Fe2CoPt intermetallic (#10), keeping the Fe2CoNi lattice by PBEsol => total magnetic moment per atom 1.76 μB/atom
NiPd2Zn intermetallic (#123), keeping the NiCu2Zn lattice by AM05 => N(E) within ~0.2 eV of E_F 0.970 states/eV per atom, mean carrier speed at the Fermi energy 3.239 10⁵ m/s, spin polarization near E_F -8.62 %, maximum local spin moment 0.299 Bohr magnetons
niobium tungsten sulfide NbWS4 (#187), (0001) in-plane biaxial strain of +1%, no out-of-plane cell relaxation by LAK => N(E) within ~0.2 eV of E_F 0.434 states/eV per atom
lanthanum yttrium scandium oxide LaYSc2O6 (#164), under biaxial strain of +0.75% in the (0001) plane by LDA => calculated E_gap 3.22 eV
InAlNSb (P-4m2) by r²SCAN (remark: without LO-TO splitting) => highest-frequency Γ mode without LO–TO splitting 569 cm⁻¹
MgZn3S2Se2 (P3m1) by MACE-MPA-0 (machine-learned potential) (remark: without LO-TO splitting) => highest-frequency Γ mode without LO–TO splitting 346 cm⁻¹
rubidium potassium manganese fluoride RbK2MnF5 (#127) by PBE+U => average volume per atom 19.3 Å3/atom
ReSTe (#160) by PBE+D3(BJ) => D_calc 9.938 g/cm³, ⟨d_NN⟩ 2.502 angstrom, a-axis lattice constant 3.199 angstrom, unit-cell edge length c 19.56 angstrom, mean distance d_avg of the 3 nearest atoms from the Re site 2.349 angstrom
Hf2ZrNb2N5 (R-3m), +1% biaxial strain in the (0001) plane by MACE-MPA-0 (machine-learned potential) => average volume per atom 11.6 Å3/atom
4H-SZn by PBE (remark: without LO-TO splitting) => highest-frequency Γ mode without LO–TO splitting 325 cm⁻¹ [experiment: SZn (F-43m): highest zone-centre phonon = 277 cm⁻¹ (Raman scattering at room temperature)]
rock-salt VC (Fm-3m) by PBE => a-axis lattice constant 4.158 angstrom, D_calc 5.817 g/cm³, ⟨d_NN⟩ 2.079 angstrom [experiment: a = 4.165 Å (B1), density = 5.77 g/cm³ (face-centred cubic)]
LiCu3In2 (P-6m2) by PW91 (remark: doubtful: it includes the strain energy of another functional's geometry) => E_f 0.05 eV per atom
open-framework Si (Si24) (#63), under biaxial strain of -3% in the (100) plane by HSE06@PBE (remark: doubtful: the step to a band edge, which was taken from another method's bands, may not hold here) => calculated E_gap 0.80 eV [experiment: unstrained Si (open-framework Si24, Cmcm): band gap = 1.3 eV (quasidirect)]
HfTi3Si3Ge (Pm) by PET-OMAD-S (machine-learned potential) => incompressibility 141 GPa
BaBiFeO6Sr (#216), 4 GPa by optB86b-vdW (remark: not the ground state) => maximum local spin moment 2.408 Bohr magnetons
B2 TiPt (Pm-3m) by PBE => N(E) within ~0.2 eV of E_F 1.463 states/eV per atom, mean carrier speed at the Fermi energy 3.786 10⁵ m/s
ordered InP0.25As0.75 (#24) by PW91 (remark: doubtful: it includes the strain energy of another functional's geometry) => energy difference ΔE with respect to the P-4m2 ordered configuration -0.953 meV/atom
ordered GaSe0.75S0.25, two-dimensional (2D) nanosheet, +1% equibiaxial in-plane strain by PBEsol => average electron effective mass 0.18 m0
rutile HfO2 by SevenNet-0+D3(BJ) (machine-learned potential) => energy difference ΔE relative to the anatase polymorph -6.03 meV/atom
In2PAs (P-4m2) by GW (G0W0@PBE) => calculated minimum direct band gap 0.604 eV
manganese cobalt titanium oxide MnCoTi2O6 (#146) by SCAN (remark: doubtful: it includes the strain energy of another functional's geometry) => E_f -2.66 eV per atom
Cd2HgSeTe2 (#44) by PBEsol => E_f -0.33 eV per atom
HgSeTeZn (#160) by PBE0 => calculated minimum direct band gap 0.771 eV
NbMo3N4 (P-6m2) by PBEsol (remark: without LO-TO splitting) => highest-frequency Γ mode without LO–TO splitting 620 cm⁻¹
PVO4 (Cmmm), +2.4% biaxial strain in the (001) plane, other dimensions held by PBEsol => N(E) within ~0.4 eV of E_F 0.389 states/eV per atom, maximum local spin moment 1.079 Bohr magnetons, energy relative to the unstrained structure 18.63 meV/atom, mean biaxial stress (tension positive) 13.41 GPa [experiment: unstrained PVO4 (Cmcm): ordered moment = 0.8 μB (for V, 2 K, neutron powder diffraction)]
CSe2Ti2 (#139), 6 GPa by r2SCAN+D3(BJ) (remark: doubtful) => N(E) within ~0.2 eV of E_F 0.280 states/eV per atom
inverse perovskite H3LiSr (#221) by PET-MAD-S 1.6 (machine-learned potential) => average volume per atom 11.0 Å3/atom
Co2RhO4 (Cm) by PBE+U => average volume per atom 10.9 Å3/atom
Ge7C (C2/m), +2.25% biaxial strain in the (001) plane, other dimensions held by PBEsol => ⟨d_NN⟩ 2.206 angstrom, min. C–1NN distance 2.055 angstrom, maximum first-shell bond length around carbon 2.131 angstrom
YScN2 (P3m1), -1% biaxial strain in the (0001) plane by PBEsol => average volume per atom 12.5 Å3/atom
AsFeNaO4 (#62) by HSEsol (remark: not the ground state) => total magnetic moment per atom 0.57 μB/atom
magnesium zinc oxide MgZn5O6 (#156), under biaxial strain of -1% in the (0001) plane by PBE => out-of-plane strain ε_⊥ for the (0001) orientation 0.939 %